Experimentally, Cs2AgBiBr6 (Fm-3m) has a band gap of 1.95 eV (double perovskite, diffuse reflectance). According to HSE06 hybrid DFT, cubic Cs2AgBiBr6 (cesium silver bismuth bromide) (Fm-3m, No. 225) has a calculated energy band gap of 2.07 eV.
According to HSE06 hybrid DFT, Ba24CoMo7O48 (P-1) has a calculated energy band gap of 1.14 eV.
Experimentally, Zr4Pd2O (Fd-3m) has a band gap of 0 eV (a metal, no gap). According to r²SCAN+rVV10, η-Zr4Pd2O has a calculated energy band gap of 0.00 eV.
At the HSEsol level, monoclinic ordered AgIn0.9375Al0.0625SeS (C2, No. 5) shows a calculated energy band gap of 1.25 eV.
At the HSE06 hybrid DFT level, monoclinic BaLa2(Te3O8)(TeO3)2 (C2/c, No. 15) shows a calculated energy band gap of 4.51 eV.
At the HSE06 hybrid DFT level, orthorhombic Y2Te5 (Cmcm, No. 63) shows a calculated energy band gap of 0.00 eV.
At the HSE06 hybrid DFT level, orthorhombic RbAgZrS3 (Cmcm, No. 63) shows a calculated energy band gap of 1.66 eV.
According to HSE06 hybrid DFT, Ga4SnSb2Se (I-42m) has a calculated energy band gap of 0.58 eV.
According to r2SCAN meta-GGA, Co5Si3 (P63/mcm) has a calculated energy band gap of 0.00 eV.
According to r2SCAN meta-GGA, rhombohedral La2Hg3O6 (R-3c, No. 167) has a calculated energy band gap of 2.86 eV.
According to HSE06 hybrid DFT, La3Sc5O12 (Ia-3d) has a calculated energy band gap of 5.23 eV.
According to HSE06 hybrid DFT, triclinic ordered Hf0.5Zr0.5O2 (P-1, No. 2) has a calculated energy band gap of 5.37 eV.
According to HSE06 hybrid DFT, orthorhombic Cd2ZnTe2Se (Cmc21, No. 36) has a calculated energy band gap of 1.67 eV.
According to HSEsol, tetragonal ZnIn16Ge7Te32 (I-4, No. 82) has a calculated energy band gap of 0.98 eV.
According to HSE06 hybrid DFT, wolframite-type MnMoO4 (P2/c) has a calculated energy band gap of 2.81 eV.
At the r²SCANh level, tetragonal Ag16Zn8TiSi7Se32 (I-4, No. 82) shows a calculated energy band gap of 2.09 eV.